Computed values

| Compound | Symmetry | Method | Remark | Result | experimental value |
|---|---|---|---|---|---|
| V2AgLaO6 | P4/mmm, #123 | MACE-MPA-0 (machine-learned potential) | - | shear modulus (VRH average) 59.81 GPa; aggregate Young's modulus Y (VRH) 161.8 GPa; elastic constant C11 254.5 GPa; elastic constant C12 135.9 GPa; elastic constant C13 155.5 GPa; elastic constant C33 248.1 GPa | - |
| EuTlSSe | R3m | MACE-MPA-0 (machine-learned potential) | - | shear modulus (VRH average) 13.51 GPa; aggregate Young's modulus Y (VRH) 35.29 GPa; elastic constant C11 56.55 GPa; elastic constant C12 22.56 GPa; elastic constant C13 23.68 GPa; elastic constant C33 31.76 GPa | - |
| CdPb3SeTe3 | Amm2, #38 | PET-MAD-S 1.6 (machine-learned potential) | - | shear modulus (VRH average) 14.13 GPa; aggregate Young's modulus Y (VRH) 35.74 GPa; polycrystalline Poisson's ratio ν (Hill average) 0.265; longitudinal acoustic velocity (polycrystalline average) 2.447 km/s; shear sound speed (polycrystalline) 1.383 km/s; Debye temperature from elastic wave velocities 141.9 K | - |
| wurtzite GaN | P63mc | PBE | - | shear modulus (VRH average) 98.40 GPa; aggregate Young's modulus Y (VRH) 250.4 GPa; elastic constant C11 327.3 GPa; elastic constant C12 128.7 GPa; elastic constant C13 96.29 GPa; elastic constant C33 354.0 GPa | shear modulus 118 GPa, Young's modulus 323 GPa (single crystal, 298 K), C11 374 GPa (wurtzite), C12 145 GPa (wurtzite, single crystal, bulk), C13 106 GPa (wurtzite), C33 398 GPa (single crystal, 300 K) |
| 1T-SnSe2 | - | PBE+D3(BJ) | - | shear modulus (VRH average) 19.59 GPa; aggregate Young's modulus Y (VRH) 49.38 GPa; elastic constant C11 102.8 GPa; elastic constant C12 28.36 GPa; elastic constant C13 17.96 GPa | - |
| In2GaSb3 | P3m1, #156 | PET-OMat-S (machine-learned potential) | - | shear modulus (VRH average) 18.05 GPa; aggregate Young's modulus Y (VRH) 46.46 GPa; elastic constant C11 62.89 GPa; elastic constant C12 24.63 GPa; elastic constant C13 19.60 GPa; elastic constant C33 73.81 GPa | - |
| GaSc2Y2N5 | R3m, #160 | PET-OMAD-S (machine-learned potential) | - | shear modulus (VRH average) 93.49 GPa; aggregate Young's modulus Y (VRH) 240.1 GPa; elastic constant C11 339.1 GPa; elastic constant C12 129.5 GPa; elastic constant C13 90.09 GPa; elastic constant C33 369.1 GPa | - |
| Al4NiPt | I422, #97 | EAM (force field) | - | shear modulus (VRH average) 7.73 GPa; aggregate Young's modulus Y (VRH) 22.21 GPa; elastic constant C11 61.00 GPa; elastic constant C12 59.17 GPa; elastic constant C13 44.25 GPa; elastic constant C33 125.1 GPa | - |
| CaAgAs | P63/mmc | SevenNet-0 (machine-learned potential) | - | shear modulus (VRH average) 19.73 GPa; aggregate Young's modulus Y (VRH) 52.91 GPa; elastic constant C11 105.6 GPa; elastic constant C12 71.80 GPa; elastic constant C13 32.15 GPa; elastic constant C33 59.53 GPa | - |
| PtZrS2Se2 | P2/m, #10 | GFN1-xTB (tight binding) | doubtful: it relaxed to a cell whose proportions differ from the given one's by over 8% | shear modulus (VRH average) 16.99 GPa; aggregate Young's modulus Y (VRH) 45.12 GPa; polycrystalline Poisson's ratio ν (Hill average) 0.328 | - |
| Ge2SnSiO8 | Pmmm | SevenNet-0 (machine-learned potential) | - | shear modulus (VRH average) 113.5 GPa; aggregate Young's modulus Y (VRH) 289.6 GPa; polycrystalline Poisson's ratio ν (Hill average) 0.276; longitudinal acoustic velocity (polycrystalline average) 7.972 km/s; shear sound speed (polycrystalline) 4.433 km/s; Debye temperature from elastic wave velocities 680.8 K | - |
| WHfAg2O6 | C2, #5 | PET-OMat-S (machine-learned potential) | - | shear modulus (VRH average) 15.74 GPa; aggregate Young's modulus Y (VRH) 43.35 GPa; polycrystalline Poisson's ratio ν (Hill average) 0.378; longitudinal acoustic velocity (polycrystalline average) 3.472 km/s; shear sound speed (polycrystalline) 1.540 km/s; Debye temperature from elastic wave velocities 201.8 K | - |
| InBAsP | R3m, #160 | PET-MAD-S 1.6 (machine-learned potential) | - | shear modulus (VRH average) 37.61 GPa; aggregate Young's modulus Y (VRH) 96.65 GPa; elastic constant C11 99.73 GPa; elastic constant C12 37.45 GPa; elastic constant C13 62.73 GPa; elastic constant C33 207.2 GPa | - |
| CsCl-type OsTi | - | PET-OMat-S (machine-learned potential) | - | shear modulus (VRH average) 132.7 GPa; aggregate Young's modulus Y (VRH) 336.7 GPa; elastic constant C11 441.6 GPa; elastic constant C12 143.2 GPa; elastic constant C44 122.7 GPa; polycrystalline Poisson's ratio ν (Hill average) 0.269 | - |
| cubic SrZrO3 | Pm-3m | PBEsol | - | shear modulus (VRH average) 94.59 GPa; aggregate Young's modulus Y (VRH) 238.2 GPa; elastic constant C11 343.9 GPa; elastic constant C12 75.26 GPa; elastic constant C44 74.58 GPa | SrZrO3 (perovskite, Pnma): Young's modulus 170 GPa |
| zincblende HgO | - | revPBE | - | shear modulus (VRH average) 3.80 GPa; aggregate Young's modulus Y (VRH) 11.24 GPa; elastic constant C44 7.54 GPa; shear sound speed (polycrystalline) 0.629 km/s; Debye temperature from elastic wave velocities 80.64 K | - |
| CoRuTaTi | Pmmm, #47 | PET-OMat-S (machine-learned potential) | - | shear modulus (VRH average) 71.79 GPa; aggregate Young's modulus Y (VRH) 193.0 GPa; polycrystalline Poisson's ratio ν (Hill average) 0.344; longitudinal acoustic velocity (polycrystalline average) 5.259 km/s; shear sound speed (polycrystalline) 2.562 km/s; Debye temperature from elastic wave velocities 349.4 K | - |
| anti-rutile Ti2N | - | MACE-MPA-0 (machine-learned potential) | - | shear modulus (VRH average) 113.9 GPa; aggregate Young's modulus Y (VRH) 288.6 GPa; elastic constant C11 303.8 GPa; elastic constant C12 154.8 GPa; elastic constant C13 128.5 GPa; elastic constant C33 436.9 GPa | - |
| Cu5Ni3 | P2/m, #10 | SevenNet-0 (machine-learned potential) | - | shear modulus (VRH average) 45.27 GPa; aggregate Young's modulus Y (VRH) 124.0 GPa | - |
| Ge9Si | R3m | GFN1-xTB (tight binding) | - | shear modulus (VRH average) 34.11 GPa; aggregate Young's modulus Y (VRH) 87.80 GPa; elastic constant C11 118.6 GPa; elastic constant C12 46.98 GPa; elastic constant C13 41.12 GPa; elastic constant C33 122.4 GPa | - |
| PtSnS2Se2 | P3m1, #156 | r²SCAN+rVV10 | - | shear modulus (VRH average) 25.01 GPa; aggregate Young's modulus Y (VRH) 62.43 GPa; elastic constant C11 153.2 GPa; elastic constant C12 44.59 GPa; elastic constant C13 19.48 GPa | - |
| Sn5Ge7Si4 | P3m1, #156 | PET-OMAD-S (machine-learned potential) | - | shear modulus (VRH average) 27.39 GPa; aggregate Young's modulus Y (VRH) 70.91 GPa; elastic constant C11 92.82 GPa; elastic constant C12 39.97 GPa; elastic constant C13 34.95 GPa; elastic constant C33 113.8 GPa | - |
| Sn2HfSiO8 | Pmmm, #47 | SevenNet-0 (machine-learned potential) | - | shear modulus (VRH average) 93.56 GPa; aggregate Young's modulus Y (VRH) 244.4 GPa; polycrystalline Poisson's ratio ν (Hill average) 0.306; longitudinal acoustic velocity (polycrystalline average) 6.974 km/s; shear sound speed (polycrystalline) 3.688 km/s; Debye temperature from elastic wave velocities 543.6 K | - |
| FeAsI | Pmn21, #31 | SevenNet-0 (machine-learned potential) | - | shear modulus (VRH average) 45.26 GPa; aggregate Young's modulus Y (VRH) 120.3 GPa; polycrystalline Poisson's ratio ν (Hill average) 0.329; longitudinal acoustic velocity (polycrystalline average) 4.918 km/s; shear sound speed (polycrystalline) 2.482 km/s; Debye temperature from elastic wave velocities 308.3 K | - |